{"formula": "ordered Ga0.5Al0.5N", "sg": "P3m1", "case": "P3m1 ordered phase, 33% dissimilar pairs", "xc": "GGA-PBEsol", "volume [Å³ per atom]": 10.9}
{"formula": "spinel CdIn2O4", "sg": "Fd-3m", "case": "+1.6% biaxial strain in the (001) plane", "xc": "GGA-PBE", "volume [Å³ per atom]": 14.7, "experimental value": "unstrained CdIn2O4 (Fd-3m): volume 13.75 Å³/atom (diffraction)"}